At the PET-MAD-S 1.6+D3(BJ) (machine-learned potential) level, In2TeSe [R3m] shows a shear modulus (VRH average) of 14.37 GPa, a Hill Young's modulus EH of 36.58 GPa, a single-crystal elastic constant C11 of 61.86 GPa, a single-crystal elastic constant C12 of 19.98 GPa, a single-crystal elastic constant C13 of 12.55 GPa and a single-crystal elastic constant C33 of 37.22 GPa.
At the PET-OMat-S (machine-learned potential) level, a (11-20) slab of ordered Sn0.25Si0.75 [P3m1] (8.0 Å slab, dangling bonds saturated with H) shows an excess energy per unit surface area vs. the bulk and free H2 molecules of 0.034 J/m2.
According to DFT (PBEsol), wurtzite HgTe has a volume per atom of 35 Å³/atom. In the lab, HgTe (F-43m) shows a volume of 33.85 Å³/atom (diffraction).
According to DFT (PBEsol), Ta2NbV3N6 [P31m] has a density ρ of 8.262 g/cm3, a mean NN distance of 1.893 Å, a unit-cell edge length a of 5.305 Å, a cell parameter along the c axis of 5.703 Å, an average distance between Nb and its 4 nearest neighbours of 2.093 Å and an average distance between Ta and its 4 nearest neighbours of 2.064 Å.
According to PET-OMat-S (machine-learned potential), a (1 0 0) slab of Co2NiAl [I4/mmm] (5.3 Å thick layer) has a specific surface energy of 2.3 J/m2.
According to r2SCAN+rVV10, a (1 1 0) slab of PbSn4Se5 [I4/mmm] (12.0 Å thick layer) has an ionisation energy of 4.1 eV.
According to DFT (PBE), Sb substituting for Zr (site 2 of 2) in Zr3SiO8 [Cmmm] (1 in 6) (remark: doubtful) has a total magnetic moment per cell of 0.259 μ_B and a maximum site-projected spin moment of 0.052 μ_B.
At the LAK level, Ba3ZrSn2O9 [P-3m1] (remark: doubtful: it includes the strain energy of another functional's geometry) shows a BaSnO3–BaZrO3 mixing energy (Pm-3m endmembers as reference) of -17.67 meV/atom.
According to DFT (PBE), InGaZnO4 [R3m] has a calculated lowest direct band-gap energy E_dir of 1.151 eV. Experimentally, InGaZnO4 (R-3m) has a band gap of 3.5 eV (single crystal).
According to DFT (PBEsol), SrHfNi2Sb2 [R3m] has a unit-cell edge length a of 4.322 Å and a cell parameter along the c axis of 23.81 Å.
According to r2SCAN meta-GGA, a neutral H interstitial in ScInAlN3 [P3m1] (24-atom cell, from the pure elements) (remark: doubtful: it includes the strain energy of another functional's geometry) has a formation energy E_f of 2.1 eV.
According to DFT (PBEsol), a neutral Al vacancy (next to 6 Al, 3 Nb and 3 Ti) in TiNb2AlC2 [P3m1] (48-atom cell, from the pure elements) has a formation energy E_f of 3.4 eV.
At the HSE06 hybrid DFT level, a neutral S monovacancy in a sheet of ordered SnSe0.5S1.5 (calculated in a cell of 36 atoms) (remark: doubtful) shows an ionisation energy of 6.2 eV.
According to HSE06@PBE, ZnO [F-43m] has a calculated lowest direct band-gap energy E_dir of 2.339 eV. Experiment gives it a band gap of 3.27 eV (zinc blende).
At the DFT (PBE) level, NbTiO4 [Cmmm] shows a volume per atom of 11 Å³/atom.
At the DFT-LDA level, rock salt VC shows a density of states within about 0.2 eV of the Fermi energy of 0.571 states/eV per atom and a ⟨vF⟩ of 4.614 10⁵ m/s.
According to DFT (PBEsol), the (110) surface of RuTi [Pm-3m] (10.7 Å film) (remark: doubtful: it includes the strain energy of another functional's geometry) has a specific surface energy of 2.9 J/m2.
According to DFT (PBE), HfZr3Ni7Ge6 [R-3m] has a density of states within about 0.4 eV of the Fermi energy of 0.765 states/eV per atom and a Hf4Ni7Ge6–Zr4Ni7Ge6 mixing energy (Im-3m endmembers as reference) of -0.827 meV/atom.
According to DFT (PBEsol), a neutral Mo monovacancy (site 1 of 2) in MoN [P63/mmc] (calculated in a cell of 32 atoms) has a density of states within about 0.4 eV of the Fermi energy of 0.396 states/eV per atom.
At the r2SCAN meta-GGA level, Zn on the Al site (site 1 of 5) in ordered W0.5Mo0.5Al5 [P312] (dopant: Zn, 3.33%) shows a density of states within about 0.4 eV of the Fermi energy of 0.188 states/eV per atom.
According to r2SCAN meta-GGA, a (11-20)-oriented slab of CoPdNi (thickness ~8 Å, Fe replacing the outermost Pd atoms) has a density of states within about 0.2 eV of the Fermi energy of 0.881 states/eV per atom, a spin polarisation of the electronic states near the Fermi level of -64.63 % and a maximum site-projected spin moment of 3.321 μ_B.
At the DFT-LDA level, a two-dimensional structure of ordered In0.5Ga0.5Se [Cm] (1-layer-thick film) (remark: doubtful) shows an electron affinity χ of 4.6 eV.
At the DFT (PBE) level, a (11-20) slab of PbSnSeTe [R3m] (6.7 Å thick layer) shows a specific surface energy of 0.3 J/m2.
At the DFT (PBEsol) level, a (1 0 0) slab of PtPdSi2 [Pmn21] (5.3 Å thick layer) (remark: doubtful: it includes the strain energy of another functional's geometry) shows a specific surface energy of 1.6 J/m2.
According to PET-OMAD-S (machine-learned potential), Ga7P4Sb3 [R3] has a single-crystal elastic constant C44 of 32.89 GPa, a highest Γ-point phonon frequency of the simulation cell of 352.2 cm^-1, a Hill-averaged Poisson ratio of 0.257, a Vickers hardness HV from an empirical formula of 5.616 GPa, a longitudinal wave speed cL in a polycrystal of 4.777 km s⁻¹ and a transverse sound velocity vt of the polycrystalline aggregate of 2.731 km s⁻¹.
According to LAK, a neutral La vacancy in LaMnSi2 [Cmcm] (32-atom cell, from the pure elements) (remark: doubtful: it includes the strain energy of another functional's geometry) has a formation energy E_f of 3.6 eV.
According to DFT (PBE), HfZr3Pt4Ge4 [P-43m] has a mh* (harmonic average over directions) of 0.376 m_e.
At the DFT (PBE) level, a (11-20)-oriented slab of TiCu (thickness ~8 Å, W replacing the outermost Ti atoms) shows a mean NN distance of 2.473 Å, a thickness t measured between outermost atomic centres of 6.499 Å and a nearest-neighbor distance between a substituted site and the rest of the film of 2.457 Å.
At the r2SCAN+D3(BJ) level, a (11-20) slab of InGaNAs [R3m] (3.7 Å thick layer) shows an electron affinity χ of 3.9 eV.
At the r2SCAN meta-GGA level, Ca3Ag3AsP2 [P-62m] shows a unit-cell edge length a of 7.097 Å, a cell parameter along the c axis of 8.418 Å, a density ρ of 5.252 g/cm3, a mean NN distance of 2.784 Å and an average distance between As and its 9 nearest neighbours of 2.933 Å.
At the r2SCAN0 level, As substituting for P in Zn2PBr [P3m1] (1 in 9) shows a calculated largest spacing between adjacent energy levels near the Fermi level of 1.755 eV and a calculated HOMO-LUMO energy gap ΔEHL of 1.755 eV.
At the DFT (PBE) level, Ti2SnGeO8 [P-1] shows a mh* (harmonic average over directions) of 1.935 m_e.